| Compound | Space group | Functional | Remark | top zone-centre optical mode [cm-1] | experiment |
|---|---|---|---|---|---|
| monoclinic ZrSi2O6 | C2/c, no. 15 | r2SCAN | without LO-TO splitting | 1110 | - |
| rhombohedral TaFeBiNaO6 | R3, no. 146 | r2SCAN+U | without LO-TO splitting | 810 | - |
| La2YTa2NbO12 | C2/c | HSEsol | without LO-TO splitting | 827 | - |
| trigonal MgBa2F6 | P-3m1, no. 164 | r2SCAN0 | without LO-TO splitting | 464 | - |
| trigonal Be2MgAs2 | P-3m1, no. 164 | HSEsol | without LO-TO splitting | 491 | - |
| triclinic TiZrCa2Si2O10 | P-1, no. 2 | PBE0 | without LO-TO splitting | 996 | - |
| Ti2TaNbO8 | P1 | r2SCAN+U | without LO-TO splitting | 809 | - |
| CsHgF4 | C2/c | r2SCAN+rVV10 | without LO-TO splitting | 513 | - |
| wurtzite LiCl | - | r2SCAN | without LO-TO splitting | 375 | LiCl (Fm-3m): highest zone-centre phonon 201 cm⁻¹ (film, far-infrared transmission) |
| rhombohedral Na6Be3B4O12 | R3c, no. 161 | r2SCAN | without LO-TO splitting | 1380 | - |
| graftonite Fe3P2O8 | - | r2SCAN+U | without LO-TO splitting | 1147 | - |
| triclinic Bi4As4O11S | P1, no. 1 | r2SCAN+D4 | without LO-TO splitting | 724 | - |